PBEsol run on CHfNZr (space group Pmn2_1) finished: density of states within about 0.2 eV of the Fermi level = 0.234 states/eV per atom, shear modulus (Hill average) = 145.1 GPa, Young's modulus (Hill average) = 360.4 GPa, Poisson's ratio (Hill average) = 0.242, longitudinal speed of sound in a polycrystal = 6.621 km/s, transverse speed of sound in a polycrystal = 3.865 km/s
SevenNet-0 (machine-learned potential) run on zinc-blende CdSe (space group F-43m), +1.5% biaxial strain in the (111) plane finished: volume = 30.4 Å³/atom; vs observed: unstrained CdSe (P63mc): volume 28.05 Å³/atom (diffraction)
PBEsol run on ordered Rb2Se0.5Te0.5 (space group R-3m), under biaxial strain of -2.4% in the (11-20) plane finished: lowest optical phonon at the zone centre (negative if imaginary) = 33.89 cm⁻¹, mean electronic relative permittivity = 3.499, long-wavelength refractive index (mean over directions) = 1.871
HSE06 run on β-BMo, under biaxial strain of +1.6% in the (001) plane (remark: without LO-TO splitting) finished: top optical phonon = 714 cm-1
r2SCAN run on BaTaO3 (space group P4/mmm) finished: density = 8.879 g/cm³, mean distance to the nearest neighbour = 2.215 Å, lattice constant a = 4.094 Å, lattice constant c = 4.087 Å, mean distance from the Ba site to its 12 nearest neighbours = 2.893 Å
r2SCAN run on As2CaSi (space group I-42d) finished: calculated band gap = 1.25 eV
vdW-DF2 run on Bi4Te4SeS (space group P2/m) finished: bulk modulus = 24 GPa
r2SCAN run on Si4TaTi3 (space group Pm) finished: volume = 14.8 Å³/atom
r2SCAN run on InPSi (space group R3m) finished: volume = 23.7 Å³/atom
PBEsol run on AlCoCu (space group I4mm), uniaxial strain ε = -3.6% along [110] finished: lowest optical phonon at the zone centre (negative if imaginary) = 199.4 cm⁻¹
HSE06 run on Cd4PbS5 (space group I4/mmm) finished: calculated band gap = 0.00 eV
LDA run on OSn2 (space group P-3m1) finished: volume = 18.4 Å³/atom
HSE06 run on ordered Ba0.5Sr0.5Si2 (space group F-43m) finished: energy of formation = -0.19 eV/atom
GAM run on ordered BeCd0.5Zn0.5O2 (space group P3m1) finished: lowest optical phonon at the zone centre (negative if imaginary) = 49.14 cm⁻¹
LDA run on Cu2HgSe2SnTe2 (space group Fmm2) finished: energy of formation = -0.09 eV/atom
PBEsol run on CoRuF6 (space group R-3), at 3 GPa (remark: without LO-TO splitting) finished: top optical phonon = 560 cm-1